Simulation summary

When YCo2P2 in P4/nmm is calculated with SevenNet-0 (machine-learned potential) (remark: without LO-TO splitting), the highest zone-center phonon is 382 cm-1.

When a tetragonal Hf4C3N(110) slab in P4/mmm, tetragonal (d_slab = 9.2 Å) is calculated with SOGGA, the work function is 3.4 eV.

When a sheet of monoclinic Ta2WS5Se in Cm, monoclinic (1-layer) is calculated with r²SCAN+rVV10 (remark: doubtful), the work function is 5.9 eV.

We ran PET-OMAD-S (machine-learned potential) on tetragonal Ta3Mo5 in I4mm, tetragonal and found that its volume is 16 Å³/atom.

When a tetragonal CaCu8As4(101) slab in I4/m, tetragonal (d_slab = 10.7 Å) is calculated with DFT (r2SCAN), the mean distance to the nearest neighbour is 2.454 Å, the distance between the film's outermost nuclei is 10.49 Å and the shortest distance between two atoms is 2.324 Å.

We ran hybrid DFT (HSE06) on a rhombohedral MnPtF6(10-10) slab in R-3, rhombohedral (d_slab = 6.0 Å) (remark: not the ground state) and found that its largest spin moment on one atom is 3.817 μB.

When the (100) surface of zircon-type LuVO4 in I41/amd (7.0 Å film) is calculated with HISS+SOC, the calculated band gap is 5.5 eV. Experimentally, LuVO4 (I41/amd) has an optical gap of 3.76 eV (at an unstated temperature, by optical absorption, on a single crystal).

When a rhombohedral K4PdAs2(11-20) slab in R-3m, rhombohedral (d_slab = 8.3 Å) is calculated with DFT (r2SCAN), the mean distance to the nearest neighbour is 2.880 Å, the distance between the film's outermost nuclei is 5.431 Å and the shortest distance between two atoms is 2.333 Å.

When the Ag_{Al}⁰ defect (site 2 of 2) in hexagonal Ag2Al in P-62m, hexagonal (27-atom cell, Al-rich growth conditions) is calculated with r²SCAN+SOC (remark: doubtful: it includes the strain energy of another functional's geometry), the formation energy is -0.1 eV.

We ran DFT (r2SCAN) on the (11-20) surface of Sc2TeS in R3m (7.5 Å film) and found that its work function is 3.4 eV.

We ran HSEsol on a (110) film of GdPtSi (about 7 Å thick, with palladium in place of the outermost platinum) and found that its work function is 3.8 eV.

When a tetragonal Co4Ni(110) slab in I4/m, tetragonal (d_slab = 7.7 Å) is calculated with DFT (PBEsol), the density of states within about 0.2 eV of the Fermi level is 1.149 states/eV per atom, the spin polarisation near the Fermi level is -68.38 % and the largest spin moment on one atom is 1.913 μB.

When a trigonal Al4PAsSb2(11-20) slab in P3m1, trigonal (d_slab = 6.2 Å) is calculated with HISS, the ionization potential is 5.8 eV.

We ran vdW-DF3-opt2 on tetragonal AgCuSb in P4/nmm, tetragonal and found that its bulk modulus is 87 GPa.

We ran hybrid DFT (HSE06) on the Hf_{Al}⁰ defect in cubic HfFePtAl in F-43m, cubic (supercell size: 32 atoms) and found that its density of states within about 0.4 eV of the Fermi level is 0.340 states/eV per atom, its spin polarisation near the Fermi level is 19.20 %, its net spin moment of the cell is 9.034 μB and its largest spin moment on one atom is 1.913 μB.

When the (10-10) surface of La2Cu3Si in P63/mmc (9.5 Å film) is calculated with hybrid DFT (HSE06), the density of states within about 0.2 eV of the Fermi level is 0.503 states/eV per atom.